crystal  space group  system  functional  remark  result  observed
NaNCO  Cmcm  -  r²SCAN+D3(BJ)  doubtful  lattice parameter a 3.393 Å; cell parameter along the c axis 6.118 Å; ⟨d⟩ from the Na site to its 2 NNs 2.449 Å  -
GaSb  R-3m  -1% uniaxial strain along [0001]  BEEF-vdW  -  theoretical energy band gap 0.0 eV  unstrained GaSb (sphalerite, F-43m): band gap 0.68 eV (298 K)
BeHg2Se3  Cmc2_1  -  PBEsol  -  atomic volume 24 A^3/atom  -
MgCdCu  P4/nmm  -  PET-MAD-S 1.6 (machine-learned potential)  -  bulk elastic modulus 63 GPa  -
CsHgSb  R3m  -  r2SCAN  -  ρ 5.858 g/cm³; average nearest-neighbour interatomic distance 3.087 Å; lattice parameter a 4.872 Å; cell parameter along the c axis 18.83 Å; ⟨d⟩ from the Hg site to its 3 NNs 2.831 Å  -
O8Si3Ti  Pmmm  -  B3LYP  -  theoretical minimum direct band gap 2.986 eV  -
InS (indium monosulfide)  R-3m  sheared by +4.5% between the [11-20] and [0001] axes  SevenNet-0+D3(BJ) (machine-learned potential)  -  energy relative to the unstrained structure 1.368 meV per atom; shear stress τ 0.365 GPa  -
Zr2Co  I4/mcm  -  RPA@r²SCAN  -  ΔHf -0.2 eV/atom  formation enthalpy -79.3 kJ/mol, or -0.274 eV per atom (by direct synthesis calorimetry)